Computed values

When the Fe-Cu compound FeCu3 (P4/mmm, #123) is calculated with SevenNet-l3i5 (machine-learned potential), the softest optical mode frequency at q = 0 (negative if unstable) is 107.5 cm⁻¹.
We ran PBEsol on the (1 1 1) facet of Ir-Sn compound IrSn2 (Fm-3m, #225) (3.7 Å film) and found that its electronic density of states near the Fermi level (within about 0.2 eV) is 0.405 states/eV per atom.
We ran PET-OMAD-S (machine-learned potential) on the (110) surface of HfZr2N3 (I4/mmm) (9.2 Å film) and found that its surface energy is 1.42 J m⁻².
When a neutral titanium vacancy defect (Vac_Ti) in titanium tantalum niobium carbide (TiTaNbC3) (P2/m, #10) (24-atom cell, from the pure elements) is calculated with PBE, the ΔEf is 5.96 eV.
When fluorine-site oxygen (O_F) in cadmium fluoride (CdF2) (I4/mmm, #139) (under -1.2% of biaxial strain in the (001) plane, 6.25% O) is calculated with PBEsol (remark: doubtful), the maximum spin magnetic moment on a single atom is 0.666 μ_B.
We ran PET-OMat-S (machine-learned potential) on a neutral indium vacancy defect (Vac_In) in gallium indium antimonide (GaInSb2) (P3m1, #156) (36-atom cell, from the pure elements) and found that its ΔEf is 1.83 eV.
When Mg2Y (P63/mmc) is measured, the volume is 25.47 Å³/atom (diffraction). When C14 Mg2Y (P63/mmc) is calculated with PBEsol, the average volume per atom is 25.3 Å³ per atom.
We ran RPBE on gallium aluminum oxide (GaAlO3) (R-3, #148) (remark: doubtful: it includes the strain energy of another functional's geometry) and found that its E_f is -2.17 eV per atom.
In the lab, LaSb2 (Cmce) shows a formation enthalpy of -276 kJ/mol (300 K, direct-reaction isoperibol calorimetry). We ran PBEsol on lanthanum antimonide (LaSb2) (Cmce, #64) and found that its E_f is -0.90 eV per atom.
We ran HSE03 on a two-dimensional (2D) nanosheet of S3 Se1 W2 (Pmn21, #31) (1 layer) (remark: doubtful) and found that its CBM depth below vacuum is 3.37 eV.
When the Ca-Cu compound CaCu5 (P6/mmm, #191) is calculated with PBE (remark: doubtful: it includes the strain energy of another functional's geometry), the E_f is -0.12 eV per atom.
When MoTe2 (1T', P21/m) is measured, the optical gap is 0.06 eV (monolayer, mechanically exfoliated, approximate, FTIR absorption). When a two-dimensional (2D) nanosheet of molybdenum telluride (MoTe2) (P21/m, #11) (1 layer) is calculated with LDA, the calculated E_gap is 0.00 eV.
When ScSbSe2Te (R3m) is calculated with PBE+D3(BJ), the elastic modulus C33 is 60.10 GPa, the elastic modulus C44 is 28.00 GPa and the VRH Poisson's ratio is 0.233.
When a neutral Mo vacancy (site 2 of 2) in TaWMo2P4 (Amm2) (24-atom cell) is calculated with r2SCAN, the electronic density of states near the Fermi level (within about 0.4 eV) is 0.332 states/eV per atom.
We ran PBEsol on Hg1 Mg1 Se1 Te1(11-20) surface (R3m, #160) (4.4 Å film) and found that its E_vac − E_VBM is 5.61 eV.
When a two-dimensional (2D) nanosheet of Mo1 S1 Te1 (R3m, #160) (1 layer) is calculated with r2SCAN+D3(BJ) (remark: doubtful), the E_vac − E_VBM is 6.05 eV.